Simulation summary

At the GW (G₀W₀@PBE) level, TaNbO5 (Pm) shows a calculated E_gap of 2.99 eV.
According to r2SCAN+rVV10, scheelite-type YAsO4 has a calculated E_gap of 4.53 eV.
At the PBE0 level, ordered W0.5Mo0.5S2 (P-6m2) (-1.5% biaxial strain parallel to (0001)) shows a calculated E_gap of 2.10 eV. Experimentally, unstrained W0.5Mo0.5S2 (alloy, P63/mmc) has a band gap of 1.4 eV (photoluminescence at ambient conditions).
At the PBE level, ordered Ge1.5Si1.5N4 (Imm2) (+0.75% shear, axes [001] and [010]) shows a calculated E_gap of 2.10 eV.
According to r2SCAN, Al2PAs (R3m) (at 1.5 GPa) has a calculated E_gap of 1.71 eV.
According to LDA, Sr2Hg4TlIn (R-3m) (-2.4% uniaxial strain parallel to [0001]) has a calculated E_gap of 0.00 eV.
According to PBE, MoCo2 (Fd-3m) (on the lattice of TiCo2) has a calculated E_gap of 0.00 eV.
At the optB88-vdW level, AgCu2AuSn2 (I4mm) (+1% biaxial strain in the (100) plane) shows a calculated E_gap of 0.00 eV.
According to WC, vacancy-ordered double perovskite Cs2SnCl6 has a calculated E_gap of 2.65 eV. As measured, it has an optical gap of 4.53 eV (powder, diffuse reflectance).
At the HSE06@PBE level, Li2PbNb2O7 (I4/mmm) shows a calculated E_gap of 3.28 eV.
According to r2SCAN, Ta3WC4 (C2/m) has a calculated E_gap of 0.00 eV.
At the PBEsol level, ordered Sn0.25Ge0.75 (R3m) (ε = +2% along [0001], all other strain components zero) shows a calculated E_gap of 0.00 eV.
According to GW (G₀W₀@PBE), ordered Sn0.5Si0.5O2 (P-6m2) has a calculated E_gap of 5.63 eV.
At the GW (G₀W₀@PBE) level, Mg4SeTe3 (P3m1) shows a calculated E_gap of 3.35 eV.
At the optB88-vdW level, Co2Cu3 (R-3m) shows a calculated E_gap of 0.00 eV.
At the PBE0@PBE level, a sheet of In2SeS shows a calculated E_gap of 2.88 eV.
At the PBEsol level, AlB2-type TiB2 (P6/mmm) (-2% biaxial strain parallel to (11-20)) shows a calculated E_gap of 0.00 eV. As measured, unstrained TiB2 (P6/mmm) has a band gap of 0 eV (a metal, no gap).
At the HSE06 level, GaHfN2F (P-6m2) shows a calculated E_gap of 2.85 eV.
According to HSE06@PBE, AlB2N3 (Fmm2) has a calculated E_gap of 4.13 eV.
At the HSE06@PBE level, YInGeSiO7 (P1) (-1% biaxial strain parallel to (001)) shows a calculated E_gap of 4.89 eV.
At the PBE level, LiInTaP3 (Ama2) shows a calculated E_gap of 0.00 eV.
According to GW (G₀W₀@PBE), Si7Ge (P-43m) has a calculated E_gap of 0.89 eV.
According to LDA, an isolated sheet of NbMoSe2Te2 (-3% in-plane biaxial strain) has a calculated E_gap of 0.00 eV.
According to PBE, PdHg2Zn (Pmm2) has a calculated E_gap of 0.00 eV.
According to PBE, NaMgF3 (Pm-3m) has a calculated E_gap of 6.08 eV.
At the PBE level, ordered Sc0.6In0.4N (I4/mmm) (-1% biaxial strain parallel to (001)) shows a calculated E_gap of 0.31 eV.
According to GW (G₀W₀@LDA), 2H-PbI2 (-1.5% biaxial strain parallel to (0001)) has a calculated E_gap of 3.12 eV. As measured, unstrained PbI2 (P-3m1) has a band gap of 2.3 eV.
According to HSE06@PBE, HfSiO4 (R-3m) (-1.5% biaxial strain parallel to (0001)) has a calculated E_gap of 6.29 eV. Experiment gives unstrained HfSiO4 (amorphous) a band gap of 6.0 eV.
At the PW91 level, CuZnSe2 (R3m) (+2% biaxial strain parallel to (0001)) shows a calculated E_gap of 0.00 eV.
According to LDA+U, ordered SrZr0.5Ti0.5O3 (Pmm2) has a calculated E_gap of 2.70 eV.
At the PBEsol level, ordered Mg0.5Zn0.5Rh2O4 (F-43m) shows a calculated E_gap of 0.72 eV.
At the PBE level, ordered Nb0.5Ta0.5Co2 (F-43m) shows a calculated E_gap of 0.00 eV.